Simulation summary

ordered Zr₁.₅Ti₀.₅NbSb (I4mm, no. 107) / r²SCAN / volume: 20.4 Å³ per atom
YbHg₂ (P6/mmm, no. 191) / PET-OMat-S (machine-learned potential) / volume: 23.6 Å³ per atom; vs experiment: YbHg2 (P-3m1): volume = 24.45 Å³/atom (diffraction)
Ba₂SrGaO (P4/mmm, no. 123) / PBEsol / volume: 29.1 Å³ per atom
zinc-blende SnC / r²SCAN / volume: 16.1 Å³ per atom
PuRu (Pm3̄m, no. 221) / LDA (remark: doubtful) / volume: 17.8 Å³ per atom; vs experiment: volume = 19.03 Å³/atom (diffraction)
Y6C2N (C2/m) / PBEsol / volume: 21.5 Å³ per atom
ordered MoSi₀.₅Ge₁.₅ (Cm, no. 8) / PBEsol / volume: 14.4 Å³ per atom
MoOBr₄ (P1, no. 1) / r2SCAN+rVV10 / volume: 25.9 Å³ per atom